CSi$_{6}$Sn (P3m1), at p = 15 GPa / PET-MAD-S 1.6 (machine-learned potential) (remark: without LO-TO splitting) / highest phonon wavenumber at q = 0 (without LO–TO splitting): 687 1/cm
Al$_{2}$Hf$_{6}$Ni (P-62m) / HSE12s / cell volume per atom: 19.7 Å3/atom
CN$_{2}$TiV$_{2}$ (P3m1) / r2SCAN+rVV10 / spin polarization around the Fermi energy: -28.33 % / largest atomic spin magnetic moment: 0.507 μB
hcp elemental cadmium (P6$_{3}$/mmc) / HSE06 / electronic density of states near the Fermi level (within about 0.2 eV): 0.189 states/eV per atom / mean Fermi speed: 16.18 10⁵ m/s
NbSSe$_{3}$W (P3m1), +1.6% biaxial strain in (0001), no Poisson relaxation / rVV10 / lowest q = 0 optical phonon frequency ν$_{opt}$ (minus sign if imaginary): 19.18 1/cm
N$_{3}$TaTi$_{2}$ (R32) / PET-OMat-S (machine-learned potential) / single-crystal elastic constant C44: 161.0 GPa / Poisson's ratio ν$_{H}$ in the Hill approximation: 0.220 / longitudinal sound speed in the polycrystalline material: 7.837 km/s / polycrystalline shear wave velocity: 4.694 km/s / Debye characteristic temperature from elastic data: 713.3 K
AgBHg$_{2}$Se$_{4}$ (I-4), ε$_{biax}$ = -0.8% in the (001) plane / MACE-MPA-0 (machine-learned potential) / E$_{strain}$: 0.428 meV atom⁻¹ / mean in-plane normal stress in the tension-positive convention: -0.346 GPa
As$_{2}$Li$_{3}$Y (P-3m1) / r2SCAN / formation enthalpy: -1.19 eV atom⁻¹
ordered CsSnBr$_{2.5}$Cl$_{0.5}$ (Pmc2$_{1}$) / Hartree-Fock (remark: doubtful: the cell and its end members may not have kept one structure) / ΔH$_{mix}$ relative to CsSnBr$_{3}$ (Pnma) and CsSnCl$_{3}$ (Pnma): 6.783 meV atom⁻¹
Zn4SSeTe2 (Cm), -1.5% uniaxial strain along [010] / HSE06 / unit-cell parameter a: 13.77 angstrom / cell length b: 4.083 angstrom / lattice parameter c: 7.219 angstrom / mass per unit volume: 5.211 g/cc / average distance from each atom to its closest neighbor: 2.456 angstrom / distance from tellurium to the closest atom in its first coordination shell: 2.587 angstrom
GaAlAs2 (Pmm2) / PBEsol / polycrystalline shear wave velocity: 3.029 km/s / Debye characteristic temperature from elastic data: 353.3 K
Ba$_{3}$O$_{6}$Rh (C2/m) / optB86b-vdW (remark: not the ground state; doubtful: it includes the strain energy of another functional's geometry) / formation enthalpy: -2.14 eV atom⁻¹
GaO$_{6}$V$_{3}$ (R3), with the lattice vectors of ScV$_{3}$O$_{6}$ / PBEsol / lowest q = 0 optical phonon frequency ν$_{opt}$ (minus sign if imaginary): 144.8 1/cm
ordered GaTe$_{0.5}$Se$_{0.5}$ (P-6m2) / HSE06+D3 / cell volume per atom: 27.8 Å3/atom
Mo$_{2}$Zr$_{3}$ (R-3m), with the lattice vectors of Ti$_{3}$Mo$_{2}$ / r2SCAN / electronic density of states near the Fermi level (within about 0.2 eV): 0.990 states/eV per atom / intraband plasma frequency ω$_{p}$ (isotropic average): 5.671 eV / ω$_{p}$ ∥ c: 6.702 eV / directionally averaged resistivity–mean free path product: 7.716 10⁻¹⁶ Ω m² / bulk resistivity × MFP, basal plane: 8.949 10⁻¹⁶ Ω m² / bulk resistivity × MFP, c direction: 6.049 10⁻¹⁶ Ω m²
LaNiO$_{3}$ (Imma), under +2.25% shear between [010] and [001] / PBEsol / lowest q = 0 optical phonon frequency ν$_{opt}$ (minus sign if imaginary): 82.72 1/cm
Mg2Si (Fm-3m), at 6 GPa / HSE12s / computed E$_{gap}$: 0.38 eV [experimental value: Mg2Si (cubic, Fm-3m) at ambient pressure: band gap 0.77 eV]
Ag2ZnTiS2Te2 (Fmm2) / r2SCAN / lowest q = 0 optical phonon frequency ν$_{opt}$ (minus sign if imaginary): 35.18 1/cm
Al$_{2}$GaInN$_{6}$Sc$_{2}$ (Pm) / HSE06 / cell volume per atom: 10.2 Å3/atom
F$_{6}$RaRb (Pm-3), uniaxially strained by +2% along [001] / r2SCAN / cell volume per atom: 17.6 Å3/atom
NaRa2O6Br (Fm-3m, cubic), on the lattice of NaRa2O6I / r2SCAN / lowest q = 0 optical phonon frequency ν$_{opt}$ (minus sign if imaginary): 85.50 1/cm / birefringence n$_{∥}$ − n$_{⊥}$ relative to the optic axis: 0.000
Al$_{4}$Bi$_{2}$InP$_{3}$ (R3m), with the lattice vectors of InAl$_{4}$P$_{3}$Sb$_{2}$ / AM05 / electronic density of states near the Fermi level (within about 0.2 eV): 0.066 states/eV per atom
ordered Cd$_{0.75}$Zn$_{0.25}$Se (P-43m) / r2SCAN / mass per unit volume: 5.484 g/cc / average distance from each atom to its closest neighbor: 2.541 angstrom / unit-cell parameter a: 6.014 angstrom / ⟨d⟩ from the Se site to its 4 NNs: 2.606 angstrom
CuMg$_{4}$Pd (I422) / BEEF-vdW / cell volume per atom: 19.0 Å3/atom
MoNZr (P4/nmm), at p = 4 GPa / PBEsol / electronic density of states near the Fermi level (within about 0.2 eV): 0.418 states/eV per atom
Al$_{2}$CdCo$_{3}$ (P4/mmm) / LDA / formation enthalpy: -0.28 eV atom⁻¹
Ag$_{2}$BiIn (Pm), at p = 8 GPa / r2SCAN / electronic density of states near the Fermi level (within about 0.2 eV): 0.323 states/eV per atom / mean Fermi speed: 9.056 10⁵ m/s
h-boron nitride (P6$_{3}$/mmc), under +4.5% shear between [11-20] and [1-100] / non-SCC DFTB+LJ (tight binding) / computed smallest direct gap: 3.936 eV [experimental value: BN (hexagonal layered, P63/mmc): smallest direct gap 6.36 eV (film, 300 K, photocurrent excitation spectroscopy)]
ordered Cs$_{3}$AuI$_{0.5}$Br$_{1.5}$ (C2) / r2SCAN / cell volume per atom: 50.4 Å3/atom
AsBiRh$_{2}$Ti$_{2}$ (P-4m2) / HSEsol / Debye characteristic temperature from elastic data: 327.9 K
gamma-trigermanium tetranitride, +3% uniaxial deformation along [111], cell otherwise fixed / PBEsol / computed E$_{gap}$: 1.60 eV
AsAuSr$_{2}$ (R3m) / PET-MAD-S 1.6 (machine-learned potential) / Hill shear modulus: 15.87 GPa / Hill-averaged Young's modulus: 41.39 GPa / energy per atom referenced to the Fm-3m structure: 43.94 meV atom⁻¹ / Poisson's ratio ν$_{H}$ in the Hill approximation: 0.304 / longitudinal sound speed in the polycrystalline material: 3.162 km/s / polycrystalline shear wave velocity: 1.678 km/s